DFT results

- tetragonal Hg3BeS4 [I-42m, no. 121], Cd_Hg (site 1 of 2), 1 in 24: PET-OMat-S+D3(BJ) (machine-learned potential) substitution energy -0.95 eV
- Mn2FeInN [P4/mmm], neutral Fe vacancy, 30-atom cell: r²SCAN+rVV10 density of states within about 0.4 eV of the Fermi level 0.544 states/eV per atom, spin polarisation near the Fermi level -38.66 %, net spin moment of the cell 51.73 μB, largest spin moment on one atom 3.353 μB
- tetragonal copper aluminate [I41/amd, no. 141], Fe_Al, 1 in 8: DFT-r2SCAN density of states within about 0.4 eV of the Fermi level 0.341 states/eV per atom, spin polarisation near the Fermi level -91.56 %, net spin moment of the cell 5 μB, largest spin moment on one atom 1.759 μB
- rhombohedral CuPd [R-3m, no. 166], neutral V_Pd, 32-atom cell, Pd-rich: r²SCAN+rVV10 defect formation energy 1.71 eV
- cubic Cu3MnTe4 [P-43m, no. 215]: MACE-MPA-0 (machine-learned potential) longitudinal speed of sound in a polycrystal 2.615 km/s, transverse speed of sound in a polycrystal 1.493 km/s, elastic Debye temperature 165.5 K
- Nb4GeC2Sb [P-6m2], Si substituting for Ge, 1 in 4: HSE03 density of states within about 0.4 eV of the Fermi level 0.399 states/eV per atom
- orthorhombic TeSe [P212121, no. 19]: HSE12s theoretical band gap 0.00 eV; vs observed: Se0.5Te0.5 (alloy, P3121): optical gap 0.75 eV (approximate, nominal composition, optical absorption)
- Li2TlAsS4 [I-42m], (100) surface, 6.6 Å film: DFT-HSE06 surface energy 0.22 J/m2
- LaPbSbO6 [P312], neutral H interstitial, 27-atom cell: r²SCANh theoretical widest gap near the Fermi level 1.810 eV, theoretical gap between filled and empty levels 0.738 eV, net spin moment of the cell 1 μB, largest spin moment on one atom 0.207 μB
- tetragonal BeCN2(100) surface [I-4m2, no. 119], 5.9 Å film: r²SCAN+rVV10 electron affinity 1.71 eV
- orthorhombic ZnCa3(100) surface [Pnma, no. 62], 7.9 Å film: DFT-HSE06 density of states within about 0.2 eV of the Fermi level 0.827 states/eV per atom
- tetragonal Ni9MgGe2 [P4/mmm, no. 123]: DFT-r2SCAN lattice constant a 3.560 Å, lattice constant c 10.66 Å
- β-lithium phosphate: DFT-HSE06 theoretical widest gap near the Fermi level 8.025 eV, theoretical gap between filled and empty levels 8.025 eV; vs observed: Li3PO4 (Pnma): optical gap 8.37 eV (single crystal, 78 K, optical absorption edge at K = 100 cm-1)
- InGa3Te2Se2 [P1]: HSE06+D3 lattice constant a 3.978 Å, lattice constant b 6.904 Å, lattice constant c 8.851 Å, density 5.217 g/cm³, mean distance to the nearest neighbour 2.547 Å, mean distance from In to its 4 nearest neighbours 2.724 Å
- rhombohedral Y8BTe4Se3 [R-3m, no. 166], P_Te (site 1 of 2), 1 in 8: DFT-r2SCAN substitution energy 0.92 eV
- VPd2Au2 [I4/mmm], (110) surface, 3.9 Å film: DFT-PBEsol work function 5.04 eV